Simulation summary

compound	symmetry	case	theory	calculated electronic band gap [eV]	expt.
Al2SeS	P63mc	-	PBE+D3(BJ)	1.23	-
In2PbHfO4	P-3m1	-	DFT (PBEsol)	0.00	-
Ti3SeS2	P-6m2	+1% strain along [0001], no Poisson relaxation	rSCAN	0.00	-
ruthenium monosilicide	F-43m	-	GW (G₀W₀@PBE)	0.30	RuSi (P213): band gap 0.31 eV (activated resistivity)